C12H14MnN4O14 (P-1): calculated and measured properties

Volume
- calculated, BEEF-vdW: 10.65 Å³/atom
- calculated, rVV10: 9.432 Å³/atom
- calculated, r2SCAN+rVV10: 9.19 Å³/atom
- calculated, r2SCAN+U+rVV10: 9.26 Å³/atom
- lab: 9.99 Å³/atom (297 K, diffraction)